Calculated properties

Task: estimate the DFT-r2SCAN result for ScGa3O6 (space group R-3).
Answer: B0 221 GPa

Task: estimate the DFT-r2SCAN result for ordered CaHf1.5Zr0.5C2O (space group Pmma).
Answer: B0 182 GPa

Task: estimate the DFT-r2SCAN result for ScGa2Al (space group P-3m1).
Answer: B0 87 GPa

Task: estimate the DFT-r2SCAN result for Ta3Co2Hg2 (space group I4/mmm).
Answer: B0 139 GPa

Task: estimate the DFT-r2SCAN result for MgSb2O5 (space group P-1).
Answer: B0 29 GPa

Q: What does r2SCAN+rVV10 give for Sn2PBr (space group R-3m)?
A: The B0 is 46 GPa.

Q: What does DFT-r2SCAN give for Ba2YTcO6 (space group Fm-3m)?
A: The B0 is 150 GPa.

Task: estimate the r2SCAN+rVV10 result for CaMgB4C4 (space group P4/nbm).
Answer: B0 150 GPa

Q: What does r2SCAN+rVV10 give for MgGeN2 (space group I-42d)?
A: The B0 is 166 GPa.

Q: What does r2SCAN+U give for Rb2CoTe3O12 (space group C2/m)?
A: The B0 is 58 GPa.

Q: What does r2SCAN+rVV10 give for OsAsSe (space group P21/c)?
A: The B0 is 172 GPa.

Task: estimate the DFT-r2SCAN result for α-Bi2O3.
Answer: B0 54 GPa
When it is measured, the bulk modulus is 85.4 GPa (alpha, monoclinic, powder, 300 K, high-pressure synchrotron XRD).